Calculated properties

monoclinic In4Al2P2SbAs3 (space group Pm) was studied in PET-OMAD-S (machine-learned potential), where its volume equals 26.3 Å3/atom. Within r2SCAN meta-GGA, monoclinic Ga2In8As3PSb6 (space group Pm) is found to have a volume of 31.0 Å3/atom. PdSn (space group Pnma) was studied in PET-MAD-S 1.6 (machine-learned potential), where its volume equals 19.6 Å3/atom. When it is measured, the volume is 18.74 Å³/atom (diffraction). Within GGA-PBEsol, tetragonal MnCo2Ga3 (space group P4/mmm) is found to have a volume of 11.9 Å3/atom. Within r²SCAN+rVV10, Sc2Ni2Zn (space group Immm) is found to have a volume of 15.5 Å3/atom. Within r²SCAN+D4, monoclinic BaAgI3 (space group C2/m) is found to have a volume of 40.8 Å3/atom. Within GGA-PBEsol, D023 ZrAl3 is found to have a volume of 17.1 Å3/atom. When it is measured, the volume is 17.34 Å³/atom (diffraction). Within r2SCAN meta-GGA, Na2PdH4 (space group I4/mmm) is found to have a volume of 12.9 Å3/atom. Within GGA-PBEsol, tetragonal BaSr2Lu2O5Te (space group I4mm) is found to have a volume of 19.0 Å3/atom. orthorhombic CsHO (space group Pnma) was studied in HSE06 hybrid DFT, where its volume equals 19.4 Å3/atom. Within GGA-PBEsol, tetragonal ScTiO (space group P4/nmm) is found to have a volume of 13.0 Å3/atom. monoclinic Y2RhSi2 (space group C2/m) was studied in GGA-PBEsol, where its volume equals 19.1 Å3/atom.